Calculations on the NaCl-type barium polonide (110) surface (10.0 Å film) with PBEsol yield an ionization potential of 3.95 eV.

Calculations on the (100) surface of YWN3 (Ama2) (7.5 Å film) with r²SCAN yield an electron affinity of 2.27 eV.

With MS1, we obtain for cubic SiTi3 (Pm-3n) a density of states within about 0.4 eV of the Fermi level of 1.336 states/eV per atom.

Calculations on the tetragonal AgBr6Cs2Cu (100) surface (I4/mmm) (3.7 Å film) with r²SCAN yield an ionization potential of 6.24 eV.

Calculations on the cubic AlMnNiRu (110) surface (F-43m) (6.2 Å film) with SOGGA yield a work function of 4.64 eV.

With LDA, we obtain for the (11-20) surface of BaNi3 (R-3m) (8.1 Å film) a density of states within about 0.2 eV of the Fermi level of 1.558 states/eV per atom.

With SevenNet-l3i5 (machine-learned potential), we obtain for the tetragonal CuF3Tl (100) surface (I4/mcm) (8.9 Å film) a surface energy of 0.16 J/m2.

Calculations on monoclinic Si7Sn (P21/m) with r²SCAN yield a density of states within about 0.4 eV of the Fermi level of 0.124 states/eV per atom.

Calculations on Au on the Ti site (AuTi) in monoclinic TiS3 (titanium trisulfide) (P21/m) (1 in 8) with LDA (remark: doubtful) yield a net spin moment of the cell of 0.499 μB and a largest spin moment on one atom of 0.066 μB.

Calculations on the rhombohedral HgS3SeZn3 (11-20) surface (R3m) (5.9 Å film) with PBEsol yield an ionization potential of 5.83 eV.

With HSE06, we obtain for Y substituting for La in LaCoO3 (R-3c) (1 in 8) a calculated widest gap near the Fermi level of 2.726 eV and a calculated gap between filled and empty levels of 2.726 eV. In experiments on undoped LaCoO3 (R-3c), the band gap is 0.3 eV (at an unstated temperature, by optical conductivity).

With HSE06, we obtain for Pb on the In site (PbIn) (next to 2 P and 2 Te) in tetragonal AgIn3P2Te2 (P-4m2) (1 in 12) (remark: doubtful: it includes the strain energy of another functional's geometry) a substitution energy of 1.43 eV.